## ordered Al$_{0.25}$In$_{0.75}$ in Pm$\bar{3}$m
PBEsol results
bulk elastic modulus: 49 GPa

## cubic indium monophosphide in F$\bar{4}$3m, +2.4% uniaxial strain along [111], other dimensions held
GW (G0W0 from PBE) results
calculated band gap: 0.94 eV
observed: unstrained InP (sphalerite, F-43m): band gap = 1.3 eV

## ε-ZrH2 in I4/mmm
PBEsol results
ρ$_{0λ}$ within the basal plane: 19.82 10⁻¹⁶ Ω m²
bulk resistivity × MFP, c direction: 17.96 10⁻¹⁶ Ω m²

## TaRuGe in P4/nmm
PBEsol results
volume per atom: 15.6 Å3/atom

## rock-salt potassium bromide
PBEsol results
volume per atom: 35.2 Å3/atom
observed: volume = 35.69 Å³/atom (diffraction)

## rock-salt HfC in Fm-3m
PBE results
N(E) within ~0.2 eV of E$_F$: 0.141 states/eV per atom

## Al$_4$As$_3$N in P$\bar{4}$3m
LDA results
ΔH$_{mix}$ relative to AlAs (F$\bar{4}$3m) and AlN (F$\bar{4}$3m): 225.0 meV per atom

## 2H-carborundum in P6$_3$mc, started as wurtzite
PET-MAD-S 1.6+D3(BJ) (machine-learned potential) results
Tr(κ$_L$)/3 at 300 K: 498.1 W/m·K
lattice contribution to the thermal conductivity normal to the c axis at 300 K: 531.5 W/m·K
lattice contribution to the c-axis thermal conductivity at 300 K: 431.3 W/m·K
isotopically pure lattice thermal conductivity κ$_{pure}$ at 300 K, averaged over x, y and z: 549.4 W/m·K
observed: SiC (4H, P63mc): thermal conductivity = 4.9 W/(cm K) (298 K, high purity), thermal conductivity = 345 W/(m K) (single crystal, along c, 300 K, semi-insulating); SiC (6H, P63mc): thermal conductivity = 4.9 W/(cm K) (single crystal, in the basal plane, 300 K, n-type, N impurity 1e17 per cm3, longitudinal heat flow)